Computed values

According to r²SCAN, Hg4CdSeTe4 [R3m] has a volume per atom of 34.3 Å^3/atom.
At the HSE06 level, BiLaY [P4/nmm] shows a volume per atom of 32.5 Å^3/atom.
According to BEEF-vdW, HfPd2 [Fddd] has a volume per atom of 17.3 Å^3/atom.
According to r²SCAN+D3(BJ)-ATM, Ga2MgN4Si [I-42m] has a volume per atom of 10.9 Å^3/atom.
In the lab, GePdTi (P-62m) shows a volume of 15.52 Å³/atom (293 K, diffraction). At the r²SCAN-L level, GePdTi [P-62m] shows a volume per atom of 15.8 Å^3/atom.
According to BLYP, As2LaMgNi2 [P-3m1] has a volume per atom of 19.0 Å^3/atom.
According to MS2, NaTaF6 [Fm-3m] has a volume per atom of 18.7 Å^3/atom.
At the TM level, InO4Rb2Tl [P2/m] (ε_biax = +1% in the (010) plane) shows a volume per atom of 16.4 Å^3/atom.
At the BEEF-vdW level, Nb5Ti [Cmmm] (7.5 GPa) shows a volume per atom of 17.2 Å^3/atom.
According to r²SCAN, NbNi3Pt6Sc2 [C2/m] has a volume per atom of 14.6 Å^3/atom.
According to PBEsol, ordered Sc0.75Ga0.25N [Cmmm] (ε_biax = -1% in the (010) plane) has a volume per atom of 10.6 Å^3/atom.
At the r²SCAN level, AuPbZr [P-6m2] shows a volume per atom of 21.9 Å^3/atom.
According to MACE-MPA-0 (machine-learned potential), TaNbAs4 [Cm] (+3% uniaxial strain along [001]) has a volume per atom of 18.4 Å^3/atom.
According to r²SCAN, Cl2HfI4K2 [C2/m] (uniaxially strained by +2.4% along [001]) has a volume per atom of 38.1 Å^3/atom.
At the HSE06 level, PtAu2Cu4 [I4/mmm] shows a volume per atom of 15.5 Å^3/atom.
At the vdW-DF-C09 level, ordered Mg0.5Hg0.5O [R-3m] shows a volume per atom of 13.4 Å^3/atom.
According to HSE06, Ge3HfPt2 [Pm] has a volume per atom of 19.0 Å^3/atom.
At the optB86b-vdW level, NbS2 [R-3m] shows a volume per atom of 19.6 Å^3/atom.
At the r²SCAN+rVV10 level, ordered MnFe2Al1.5In1.5 [I4/mmm] shows a volume per atom of 15.0 Å^3/atom.
According to r²SCAN, ordered Ba0.5Ca0.5HfO3 [Imm2] has a volume per atom of 13.7 Å^3/atom.
According to LDA, ordered In0.8Ga0.2P0.8As0.2 [I-4m2] has a volume per atom of 24.3 Å^3/atom.
According to SOGGA, InZn2Zr3 [P4/mmm] has a volume per atom of 18.8 Å^3/atom.
According to r²SCAN+SOC, AsInZr2 [R3m] has a volume per atom of 22.5 Å^3/atom.
According to LDA, Ta4Cu3 [P6/mmm] has a volume per atom of 14.6 Å^3/atom.